crystal  space group  system  method  computed electronic band gap [eV]  lab value
Cs2KTbCl6  P4/mmm, tetragonal  P4/mmm site ordering, fraction of unlike pairs = 67%  TASK  0.00  -
Na2AlCoO4  P2/m  -  DFT-PBEsol  0.84  -
Ag2InGaS4  P-3m1, trigonal  -  DFT-HSE06  1.91  -
Pd7Au  Fm-3m, cubic  -  DFT-PBEsol  0.00  -
GeSi5  C222  -  PBE0  1.66  -
C6H3Cl3  C2/c  -  GW (G₀W₀@r2SCAN)  6.38  -
paramelaconite (Cu4O3)  -  +1.5% uniaxial strain parallel to [100]  DFT-PBEsol  0.00  Cu4O3 (I41/amd): band gap 1.5 eV (film, optical absorption)
ZrTi2VC4  C2/m, monoclinic  (001)-plane biaxial strain: -3.6%, cell clamped out of plane  DFT (LDA)  0.00  -
In3GaAlSb5  Imm2, orthorhombic  -  LAK  0.55  -
LaAu7O12  Im-3  on the lattice of LaCu7O12  DFT-PBEsol  0.00  -
Mn2Ir3Zn  P4/mmm  on the lattice of W2Ir3Zn  PBEsol+DMFT  0.00  -
HfTiGe2O8  Imm2  +1.5% biaxial strain in the (001) plane, other dimensions held  DFT-HSE06  3.37  -